monoclinic ordered Si₀.₅Ge₂.₅N₄ in Pm / PET-OMat-S (machine-learned potential) / formation energy from the elements -0.27 eV per atom
rhombohedral PbTiN₂ in R3̄m, at a pressure of 2 GPa / DFT (PBE) / a 3.182 Å / unit-cell edge length c 17.91 Å / mass density 8.980 g/cm^3 / ⟨dNN⟩ 2.258 Å / shortest Pb–X distance (X in the first shell) 2.654 Å / distance from Pb to its farthest first-shell neighbor 2.654 Å
monoclinic ordered Ge₀.₉₃₇₅Si₀.₀₆₂₅ in Pm, -3% strain applied along the [010] axis / DFT (PBEsol) / volume 22.3 A^3/atom
YPbPS in P4/mmm / AM05 / near-Fermi-level density of states (DOS, window half-width ≈ 0.2 eV) 0.057 states/eV per atom
tetragonal ZrS₂ (zirconium disulphide) in I4₁/amd / PET-MAD-S 1.6+D3(BJ) (machine-learned potential) / formation energy from the elements -1.77 eV per atom [expt.: ZrS2 (P-3m1): formation enthalpy -576.9 kJ/mol (at 298 K)]
tetragonal LaCoPdSi₂ in I4̄m2 / DFT (PBE) / near-Fermi-level density of states (DOS, window half-width ≈ 0.2 eV) 0.581 states/eV per atom / spin polarization near EF -2.40 % / highest spin magnetic moment among all atomic sites 0.963 μB
monoclinic ZrPtS₄ in P2/m, -0.8% equibiaxial strain in (100) / hybrid DFT (HSE06) / calculated bandgap energy 1.28 eV
anatase-type tin(IV) oxide, +2.4% equibiaxial strain in (001) / DFT (r2SCAN) / direction-averaged hole mass mh (harmonic mean) 2.616 m₀ / elastic strain energy 12.29 meV atom⁻¹ / direction-averaged in-plane stress σip (positive for tension) 5.870 GPa
trigonal ordered AlSe₀.₅S₀.₅ in P3m1, biaxially strained by +4.5% in the (0001) plane, cell otherwise fixed / PBE+D3(BJ) / calculated smallest valence-to-conduction band gap at the same k-point 1.551 eV
cubic Fe (elemental iron) in Fm3̄m / optB86b-vdW (remark: doubtful) / volume 10.0 A^3/atom [expt.: volume 11.58 Å³/atom (diffraction)]
Li2ZnO4 in I41/amd / DFT (PBEsol) / mass density 3.525 g/cm^3 / ⟨dNN⟩ 1.885 Å / a 5.843 Å / unit-cell edge length c 7.905 Å / average Li-site bond length (4 nearest neighbors) 1.994 Å
orthorhombic TiTaSi in Ima2 / DFT (r2SCAN) / near-Fermi-level density of states (DOS, window half-width ≈ 0.2 eV) 0.564 states/eV per atom
In2AlAs3 in Imm2 / r2SCAN+rVV10 / calculated bandgap energy 0.82 eV
B2 CoFe in Pm3̄m / LDA (VWN) / near-Fermi-level density of states (DOS, window half-width ≈ 0.2 eV) 0.818 states/eV per atom / spin polarization near EF -66.63 % / highest spin magnetic moment among all atomic sites 2.663 μB [expt.: ordered moment 3 μB (B2, for Fe, ordered alloy, approximate value, polarised neutron diffraction)]
SrMgTi2O6 in I-42m / DFT (PBEsol) / mass density 4.607 g/cm^3 / ⟨dNN⟩ 2.033 Å / a 5.322 Å / unit-cell edge length c 7.728 Å / average Mg-site bond length (8 nearest neighbors) 2.425 Å
Al (aluminium), initially I4/mmm / PET-OMat-S (machine-learned potential) / K0 76 GPa [expt.: bulk modulus 70 GPa]
monoclinic YScAlInN₄ in Cm / PET-MAD-S 1.6 (machine-learned potential) / volume 12.0 A^3/atom
tetragonal Li₂Fe₂PAs in P4mm, -0.75% strain applied along the [001] axis / DFT-LDA / near-Fermi-level density of states (DOS, window half-width ≈ 0.2 eV) 0.561 states/eV per atom
Sn2SSe in R-3m, -2% biaxial strain in the (10-10) plane / DFT (PBE) / volume 25.8 A^3/atom
trigonal Ge₂C in P3m1 / DFT (r2SCAN) / near-Fermi-level density of states (DOS, window half-width ≈ 0.2 eV) 0.205 states/eV per atom
orthorhombic ZrTiO₂S₂ in Cmmm / hybrid DFT (HSE06) (remark: doubtful: the step to a band edge, which was taken from another method's bands, may not hold here) / calculated bandgap energy 0.00 eV
rhombohedral Zn₂HfSnO₆ in R3, sheared by +3% between the [0001] and [112̄0] axes / DFT (PBE) / calculated bandgap energy 2.49 eV
HfRe in P-6m2 / DFT (PBE) / near-Fermi-level density of states (DOS, window half-width ≈ 0.4 eV) 0.887 states/eV per atom
orthorhombic In₂Ga₂SeTe₃ in Fmm2, +3% strain applied along the [010] axis / SevenNet-l3i5 (machine-learned potential) / volume 31.1 A^3/atom
A15 V₃Al, with the lattice vectors of V₃Ga / DFT (PBE) / calculated bandgap energy 0.00 eV [expt.: unstrained V3Al (A15, Pm-3n): band gap 0 eV (a metal, no gap)]
tetragonal ordered Sc₀.₇₅In₀.₂₅N in I4/mmm, +2% equibiaxial strain in (001) / PET-MAD-S 1.6 (machine-learned potential) / elastic strain energy 10.04 meV atom⁻¹ / direction-averaged in-plane stress σip (positive for tension) 6.628 GPa
cubic Mg₄SnSiO₈ in F4̄3m / DFT (PBE) / a 8.433 Å / mass density 4.120 g/cm^3 / ⟨dNN⟩ 1.887 Å
monoclinic Hf₃Nb₂Mo₃N₈ in Pm, +3% strain applied along the [100] axis / rVV10 / near-Fermi-level density of states (DOS, window half-width ≈ 0.4 eV) 0.403 states/eV per atom
orthorhombic ordered Sn₀.₅Ge₀.₅ in Pmna, -0.5% equibiaxial strain in (001) / DFT (r2SCAN) / volume 28.5 A^3/atom
hexagonal Cu₆GaBi in P6̄m2, biaxially strained by +1% in the (0001) plane, cell otherwise fixed / DFT (PBE) (remark: doubtful) / elastic strain energy 1.309 meV atom⁻¹
orthorhombic TaW in Cmme, biaxially strained by +1% in the (100) plane, cell otherwise fixed / DFT (PBEsol) / calculated bandgap energy 0.00 eV
In2Ga5AlN8 in Cm, +4.5% biaxial strain in the (100) plane / DFT (PBE) / volume 13.6 A^3/atom